Calculated properties

compound  symmetry  case  theory  remark  result  measured
Al3RhNb2  P6_3/mmc  -  PET-OMat-S (machine-learned potential)  -  minimum optical phonon frequency ω_min at the Γ point (imaginary modes negative) 109.6 cm⁻¹  -
AgScAs2  -  (101)-oriented film, ca. 11 Å thick, in the ordered crystal's own setting, outermost Ag sites occupied by Li  DFT-LDA  -  density of states N(E) averaged over approximately EF ± 0.2 eV 0.424 states/eV per atom  -
SrAlNbO5  C2/c  -  GGA-PBEsol  -  theoretical bandgap energy 3.30 eV  -
IrNb8  I4/mmm  -  vdW-DF2  doubtful: it includes the strain energy of another functional's geometry  formation energy per atom -0.14 eV per atom  -
chromium aluminum carbide  R3m  titanium-for-chromium substitution (Ti_{Cr}) (site 2 of 2), substituted fraction x = 1/14  vdW-DF2  -  density of states N(E) averaged over approximately EF ± 0.4 eV 0.823 states/eV per atom  -
wurtzite cadmium telluride  -  (10-10) surface plane, t_film = 11.9 Å  r2SCAN meta-GGA  -  mean nearest-neighbour (NN) spacing 2.791 Å; vertical distance between the film's topmost and bottommost nuclei 9.904 Å; minimum atomic pair distance r_min 2.720 Å  -
germanium disulfide  P4_2/nmc  indium-for-germanium substitution (In_{Ge}), substituted fraction x = 1/18  r2SCAN+rVV10  -  largest local spin magnetic moment μ_spin 0.057 Bohr magnetons  -
HfCuAl2  P4/mmm  -  r2SCAN+D3(BJ)  -  density of states N(E) averaged over approximately EF ± 0.4 eV 0.343 states/eV per atom  -
Al2PdPt2Zr3Mg  Amm2  (110) surface plane, t_film = 3.5 Å  r2SCAN meta-GGA  -  surface energy per unit area 1.78 J m-2  -
PdNi4  -  (110) film, about 9 Å thick ({100} on the underlying cubic axes), with Au for the outermost Pd  HISS  doubtful: the run may have ended in a false, metastable or unconverged electronic or spin state  density of states N(E) averaged over approximately EF ± 0.2 eV 0.199 states/eV per atom; near-EF spin polarization -6.25 %; largest local spin magnetic moment μ_spin 1.018 Bohr magnetons  -
RhMo2V3  P4/mmm  -  SCAN+rVV10  -  density of states N(E) averaged over approximately EF ± 0.4 eV 0.821 states/eV per atom  -
LiInI4O12  P-1  sheet, 2 layers  PET-MAD-S 1.6+D3(BJ) (machine-learned potential)  -  energy of cleavage 0.63 J m-2  -
In2Zn  Fm-3m  -  HISS  doubtful  density of states N(E) averaged over approximately EF ± 0.4 eV 0.255 states/eV per atom  -
SnInRh2  I4/mmm  (100) surface plane, t_film = 8.7 Å  SCAN+rVV10  -  theoretical bandgap energy 0.00 eV  -
CuRbFCl2  I4/mcm  -  r2SCAN+D4  -  volume per atom 21.1 Å3/atom  -
CdFrI3  C2/m  (001) surface plane, t_film = 12.2 Å  HSE03  -  electron affinity (EA) 2.60 eV  -
CuLaO3  Ama2  (010) surface plane, t_film = 6.3 Å  PBEsol+DMFT  -  maximum long-time d-shell magnetic moment in the paramagnetic phase 0.021 Bohr magnetons; max. d-shell μ_inst 0.809 Bohr magnetons  -
PbHgSSe  P3m1  -  vdW-DF-cx  doubtful: it includes the strain energy of another functional's geometry  formation energy per atom -0.34 eV per atom  -
SnPb4Se4Te  Cm  -  DFT-LDA  -  theoretical smallest valence-to-conduction band gap at the same k-point 0.277 eV  SnPb4Se4Te (alloy, Fm-3m): band gap 0.14 eV (300 K, handbook value)
ilmenite-type cadmium metastannate  -  -  r2SCAN meta-GGA  -  formation energy per atom -1.67 eV per atom  -
Cd5Se2Te3  Imm2  (100) surface, 4.5 Å film  GGA-PBEsol  -  electron affinity (EA) 3.56 eV  -
Ca2RhIn3  P63/mmc  (10-10) surface, 5.1 Å film  r2SCAN meta-GGA  -  density of states N(E) averaged over approximately EF ± 0.2 eV 0.875 states/eV per atom  -
Ga2PdRu  Fm-3m  (110) surface plane, t_film = 4.3 Å  r2SCAN meta-GGA  -  theoretical bandgap energy 0.00 eV  -
tungsten(VI) dichloride dioxide  Cc  -  DFT-LDA  -  theoretical smallest valence-to-conduction band gap at the same k-point 2.009 eV  band gap 2.8 eV (UV-vis diffuse reflectance)